First-principles data

Q: What does BEEF-vdW give for YCu (Cmcm, orthorhombic)?
A: The volume per atom is 22.0 A^3/atom.

Task: estimate the SevenNet-l3i5 (machine-learned potential) result for WAg12 (Im-3).
Answer: volume per atom 19.0 A^3/atom

Q: What does PET-OMat-S (machine-learned potential) give for Si4Ge7C5 (Pm, monoclinic)?
A: The volume per atom is 16.2 A^3/atom.

Task: estimate the PBEsol result for Nb4MnRu (Pmma, orthorhombic).
Answer: volume per atom 15.6 A^3/atom

Task: estimate the PBEsol result for Cu9InSn2 (P4/mmm, tetragonal).
Answer: volume per atom 13.8 A^3/atom

Q: What does PBEsol give for Y2AuMg (Fm-3m, cubic) (+2% biaxial strain in the (111) plane)?
A: The volume per atom is 24.4 A^3/atom.

Q: What does PBEsol give for Hf2Si (I4/mcm, tetragonal) (+1.5% uniaxial strain along [100])?
A: The volume per atom is 18.3 A^3/atom.

When Cu (Fm-3m) is measured, the volume is 11.50 Å³/atom (diffraction).
Q: What does EAM (force field) give for Cu?
A: The volume per atom is 11.8 A^3/atom.

Q: What does PBEsol give for CsK2TlCl4 (P2/m) (+1% biaxial strain in the (010) plane)?
A: The volume per atom is 33.6 A^3/atom.

Task: estimate the r2SCAN result for RbGeO (I4/mmm, tetragonal).
Answer: volume per atom 26.5 A^3/atom

Q: What does r2SCAN give for VPt5 (P4/mmm, tetragonal)?
A: The volume per atom is 14.9 A^3/atom.

Q: What does r2SCAN+D3(BJ) give for Zr3S4Te2 (P-3m1, trigonal) (remark: doubtful)?
A: The volume per atom is 25.3 A^3/atom.

Task: estimate the PBEsol result for Ca2Pt2Zn (Immm).
Answer: volume per atom 20.4 A^3/atom

Experiment gives unstrained CuInTe2 (I-42d) a volume of 29.33 Å³/atom (diffraction).
Q: What does HISS give for CuInTe2 (Pmn21) (+3% biaxial strain in the (001) plane)?
A: The volume per atom is 31.0 A^3/atom.

Task: estimate the PBEsol result for MgRuGa (Cmcm, orthorhombic).
Answer: volume per atom 15.5 A^3/atom

Q: What does PET-OMat-S (machine-learned potential) give for Mn2HgS2Te (I-4m2, tetragonal) (remark: not the ground state)?
A: The volume per atom is 26.7 A^3/atom.